Calculated properties

We ran r2SCAN on Sc2ZnIn5 in Amm2 and found that its atomic volume is 22 Å³/atom.

When hexagonal LaRh6Ge3As in P-6m2 is calculated with r2SCAN, the atomic volume is 16 Å³/atom.

When Sr2Pd6SnB in R-3m is calculated with r2SCAN, the atomic volume is 20 Å³/atom.

We ran r2SCAN on rhombohedral ScIr3Ge7 in R-3c and found that its atomic volume is 16 Å³/atom.

When CaMgAu4Sn2 in R-3m is calculated with r2SCAN, the atomic volume is 21 Å³/atom.

We ran r2SCAN on tetragonal CrPd12Te3 in P4/mmm and found that its atomic volume is 16 Å³/atom.

When cubic perovskite SrTaO3 in Pm-3m is calculated with r2SCAN, the atomic volume is 13 Å³/atom.

We ran r2SCAN+rVV10 on C19H13BrOS in P-1 and found that its atomic volume is 10 Å³/atom.

When ZrMnGa5 in P4/mmm is calculated with r2SCAN, the atomic volume is 17 Å³/atom.

We ran r2SCAN+rVV10 on triclinic C20H14N2O8 in P-1 and found that its atomic volume is 9 Å³/atom. As measured, it has a volume of 9.84 Å³/atom (296 K, diffraction).

We ran r2SCAN on orthorhombic Y2Rh3Ir2B4 in Fmmm and found that its atomic volume is 14 Å³/atom.

When orthorhombic Ca3Ir2Ga3 in Pnma is calculated with r2SCAN, the atomic volume is 22 Å³/atom.